[PBEsol] triclinic Rb2Na2ZrS3Se (space group P1), on the lattice of Cs2Na2ZrS3Se: calculated band gap = 2.77 eV
[HSE12s+SOC] orthorhombic RhP (space group Cmcm): calculated band gap = 0.00 eV [experiment: RhP (phase not stated): band gap 0 eV (a metal, no gap)]
[B1WC] monoclinic Ag2Al2STeSe2 (space group C2), +0.5% biaxial strain in the (001) plane: calculated band gap = 2.19 eV
[HSE06] orthorhombic Sr2Au2ZnSi5 (space group Amm2), +0.5% uniaxial strain along [100]: calculated band gap = 0.00 eV
[GFN1-xTB (tight binding)] 2H-NbS2 (space group P63/mmc), +1.2% biaxial strain in the (0001) plane (remark: doubtful: it relaxed to a cell whose proportions differ from the given one's by over 8%): calculated band gap = 0.00 eV [experiment: unstrained NbS2 (P63/mmc): band gap 0 eV (a metal, no gap)]
[GFN1-xTB (tight binding)] ZrS3 (space group P21/m), -2.4% biaxial strain in the (001) plane (remark: doubtful: it relaxed to a cell whose proportions differ from the given one's by over 8%): calculated band gap = 0.84 eV [experiment: unstrained ZrS3 (ZrSe3 type, P21/m): optical gap 2.08 eV (single crystal, indirect exciton gap, E perpendicular to b, optical absorption)]
[HSE06] orthorhombic Cs2SnBrI3 (space group Immm): calculated band gap = 1.37 eV
[SOGGA] triclinic Ca2Sn3Al (space group P1): calculated band gap = 0.00 eV
[HSE06+D3(BJ)] TaZr2S5Se (space group P3m1), on the lattice of TaMo2S5Se: calculated band gap = 0.00 eV
[PBEsol] Sr2IrCuN2 (space group Pmmm): calculated band gap = 0.00 eV
[r2SCAN50] rhombohedral B2PSb (space group R3m), +3% biaxial strain in the (11-20) plane: calculated band gap = 2.68 eV
[optB88-vdW] AgIn2Au (space group I4mm): calculated band gap = 0.00 eV
[PBEsol] tetragonal Cs2CaI4 (space group I4/mmm), +0.8% biaxial strain in the (001) plane: calculated band gap = 3.58 eV
[AM05] Cu2CdSiSTe2Se (space group Cm), +2.4% shear strain between [100] and [010]: calculated band gap = 0.35 eV
[HSE06] rhombohedral Pb4SSeTe2 (space group R-3m): calculated band gap = 1.00 eV
[HSE06] cubic GaP2 (space group Pa-3), on the lattice of SiP2: calculated band gap = 0.00 eV